{"compound": "hexagonal AlCuMg₂", "space_group": "P6₃/mmc, #194", "method": "SevenNet-l3i5 (machine-learned potential)", "V/N [Å³/atom]": 17.5}
{"compound": "tetragonal CoCsCuS₂", "space_group": "I4̄m2, #119", "system": "+1.5% uniaxial strain parallel to [001]", "method": "MACE-MPA-0 (machine-learned potential)", "V/N [Å³/atom]": 21.7}
{"compound": "EuMg2", "space_group": "P6/mmm", "method": "DFT (PBEsol)", "V/N [Å³/atom]": 27.2, "observed": "EuMg2 (P63/mmc): volume = 30.59 Å³/atom (diffraction)"}
{"compound": "hexagonal GeIr", "space_group": "P6₃mc, #186", "method": "DFT-LDA", "V/N [Å³/atom]": 20.0, "observed": "GeIr (Pnma): volume = 15.37 Å³/atom (diffraction)"}
{"compound": "trigonal F₆Tc", "space_group": "P3̄1m, #162", "method": "DFT-LDA", "V/N [Å³/atom]": 11.2}
{"compound": "tetragonal O₃SrZr", "space_group": "I4/mcm, #140", "system": "P = 3 GPa", "method": "DFT (PBEsol)", "V/N [Å³/atom]": 13.5, "observed": "O3SrZr (Pnma) at ambient pressure: volume = 13.79 Å³/atom (diffraction)"}
{"compound": "orthorhombic IrNb₅", "space_group": "Cmmm, #65", "system": "P = 8 GPa", "method": "MACE-MPA-0 (machine-learned potential)", "V/N [Å³/atom]": 16.9}
{"compound": "orthorhombic As₂SnZn", "space_group": "Pmm2, #25", "method": "r2SCAN meta-GGA", "V/N [Å³/atom]": 25.3, "observed": "As2SnZn (I-42d): volume = 25.04 Å³/atom (diffraction)"}